| formula | symmetry | theory | result | observed |
|---|---|---|---|---|
| WNbTa3 | C2/m | r2SCAN | heat of formation 0.0 eV per atom | - |
| AlBa5I4 | I4/m | r2SCAN, from the Fermi surface | mean plasma frequency 1.79 eV | - |
| FeLaSi | P4/nmm | r2SCAN, from the optical spectrum | plasma frequency of the Drude term 2.17 eV | - |
| CaScO4B | Pnma | r2SCAN | κ_lat along the a axis at 300 K from the phonon Boltzmann equation in r2SCAN 2.53 W/(m·K); κ_L along b at 300 K (r2SCAN, phonon BTE) 4.24 W/(m·K); lattice thermal conductivity κ_L in the c direction at 300 K from the phonon BTE with the r2SCAN functional 2.81 W/(m·K); phonon mean free path at 50% cumulative lattice thermal conductivity at 300 K (BTE, r2SCAN) 9.5 nm; κ_L (avg., isotopically pure, 300 K, r2SCAN-BTE) 3.30 W/(m·K); proportion of heat-carrying phonon scattering due to four-phonon interactions in an r2SCAN BTE calculation at 300 K 13.8 % | - |
| WZrO4 | P2/c | r2SCAN+U | lowest optical phonon frequency 129 cm^-1 | - |
| Sr3GeO5 | I4cm | r2SCAN | ε_s 21 | - |
| TiHfN2 | R-3m | r2SCAN | B_0 274 GPa | - |
| Sn4Ni4Ca3 | Immm | r2SCAN | B_0 79 GPa | - |
| Fe6CoGe | R-3m | Meep, on r2SCAN | WGP extinction ratio at 193 nm 19.8 dB; transmission of the wire grid at 193 nm 27 % | - |
| GaAgPt2 | P4/mmm | r2SCAN | heat of formation -0.3 eV per atom | - |
| Ru2ZrHf | Fm-3m | r2SCAN | magnetic moment 0.0 Bohr magnetons per atom | - |
| InZn2AgTe4(100) surface | I-4 | r2SCAN+rVV10 | surface energy γ 0.7 J/m^2 | - |
| Al2InF9 | P-3c1 | r2SCAN | magnetic moment 0.0 Bohr magnetons per atom | - |
| Ag3AsS3 | R3c | HSE06 | calculated band gap E_g 2.1 eV | optical gap = 2.01 eV (with the transitions taken as indirect, at an unstated temperature, from a Tauc plot) |
| LiGaTeS | I212121 | Boltzmann equation in r2SCAN+rVV10 | off-diagonal share of the lattice thermal conductivity at 300 K from r2SCAN Boltzmann transport 1.82 %; max/min LTC anisotropy at 300 K (DFT-r2SCAN + BTE) 1.21; r2SCAN BTE phonon thermal conductivity κ_ph in the direction of poorest heat conduction at 300 K 4.71 W/(m·K); mean ratio of phonon line width to phonon frequency at 300 K (DFT-BTE, r2SCAN) 1.43 %; isotropic average of the lattice thermal conductivity tensor at 300 K (Boltzmann transport, r2SCAN meta-GGA) 5.18 W/(m·K) | - |
| LiNi2O4 | Imma | r2SCAN+U | heat of formation -1.2 eV per atom | - |